[PBEsol] ZnNi2O4 in Imma: ρ_calc = 6.024 g/cm³, avg. NN distance rNN = 1.918 Å, lattice parameter along the a axis = 5.717 Å, lattice constant b = 5.763 Å, cell length c = 8.258 Å, ⟨d⟩ from the Ni site to its 6 NNs = 1.938 Å
[r²SCAN] B1 cadmium telluride, -2.25% strain applied along the [110] axis: ρ_calc = 7.130 g/cm³, avg. NN distance rNN = 3.025 Å, shortest Cd–neighbor distance in the first coordination shell = 3.025 Å, d_max from Cd to its first coordination shell = 3.056 Å, mean transverse normal strain = 0.766 %; vs lab value: unstrained CdTe (cubic, F-43m): density 5.86 g/cm³
[LDA] hafnium carbide in #186: ρ_calc = 11.38 g/cm³, avg. NN distance rNN = 2.156 Å, lattice parameter along the a axis = 3.743 Å, cell length c = 9.163 Å, ⟨d⟩ from the Hf site to its 4 NNs = 2.189 Å; vs lab value: HfC (cubic, Fm-3m): density 12.7 g/cm³
[PBE] titanium orthosilicate in #5: ρ_calc = 2.028 g/cm³, avg. NN distance rNN = 1.705 Å, lattice parameter along the a axis = 9.225 Å, lattice constant b = 5.328 Å, cell length c = 9.326 Å, β angle of the conventional unit cell = 90.22 °
[PBEsol] PbSnSr2O6 in #99: ρ_calc = 6.864 g/cm³, avg. NN distance rNN = 2.180 Å, lattice parameter along the a axis = 4.134 Å, cell length c = 8.452 Å, shortest Pb–X distance (X any atom) = 2.090 Å
[PBEsol] CoCu in R-3m: ρ_calc = 9.289 g/cm³, avg. NN distance rNN = 2.466 Å, lattice parameter along the a axis = 2.466 Å, cell length c = 12.47 Å, ⟨d⟩ from the Cu site to its 12 NNs = 2.493 Å
[PBE] B20 manganese monosilicide in #198, +1% strain applied along the [110] axis: ρ_calc = 5.905 g/cm³, avg. NN distance rNN = 2.291 Å, shortest Si–neighbor distance in the first coordination shell = 2.284 Å, d_max from Si to its first coordination shell = 2.827 Å, mean transverse normal strain = -0.219 %; vs lab value: unstrained MnSi (P213): density 5.82 g/cm³
[r²SCAN] WNb in #156: ρ_calc = 13.20 g/cm³, avg. NN distance rNN = 2.731 Å, lattice parameter along the a axis = 3.057 Å, cell length c = 12.90 Å, ⟨d⟩ from the Nb site to its 12 NNs = 2.938 Å
[PBE] Mg4Zn3O7 in R-3m, R-3m order with 14% unlike pairs: ρ_calc = 4.880 g/cm³, avg. NN distance rNN = 2.138 Å, lattice parameter along the a axis = 3.031 Å, cell length c = 52.02 Å
[r²SCAN] Sr2SnNbO6 in P4/mmm: ρ_calc = 5.977 g/cm³, avg. NN distance rNN = 2.195 Å, lattice parameter along the a axis = 4.053 Å, cell length c = 8.166 Å, ⟨d⟩ from the Sn site to its 6 NNs = 2.035 Å
[PBE] CsCl-type IrGa in Pm-3m: ρ_calc = 15.20 g/cm³, avg. NN distance rNN = 2.649 Å, lattice parameter along the a axis = 3.059 Å, ⟨d⟩ from the Ir site to its 8 NNs = 2.649 Å; vs lab value: a = 3.004 Å (diffraction)
[PBE] strontium zirconate in #8: ρ_calc = 4.880 g/cm³, avg. NN distance rNN = 2.124 Å, lattice parameter along the a axis = 14.19 Å, lattice constant b = 3.567 Å, cell length c = 9.347 Å, β angle of the conventional unit cell = 101.8 °; vs lab value: SrZrO3 (Pnma): density 5.48 g/cm³
[PBE] HfTiTe4 in Pc: ρ_calc = 7.381 g/cm³, avg. NN distance rNN = 2.801 Å, lattice parameter along the a axis = 6.861 Å, lattice constant b = 6.824 Å, cell length c = 7.082 Å, β angle of the conventional unit cell = 90.92 °
[PBEsol] MnCoPtCu in Pmmm: ρ_calc = 12.54 g/cm³, avg. NN distance rNN = 2.564 Å, lattice parameter along the a axis = 3.611 Å, lattice constant b = 3.640 Å, cell length c = 3.754 Å, ⟨d⟩ from the Cu site to its 12 NNs = 2.594 Å
[PBE] wurtzite aluminum arsenide: ρ_calc = 3.587 g/cm³, avg. NN distance rNN = 2.481 Å, lattice parameter along the a axis = 4.047 Å, cell length c = 6.652 Å, shortest Al–X distance (X any atom) = 2.481 Å; vs lab value: AlAs (cubic, F-43m): density 3.76 g/cm³ (300 K)
[PBE] ordered HgS0.125Se0.5Te0.375 in #156: ρ_calc = 7.438 g/cm³, avg. NN distance rNN = 2.734 Å, lattice parameter along the a axis = 4.513 Å, cell length c = 29.57 Å, ⟨d⟩ from the Hg site to its 4 NNs = 2.769 Å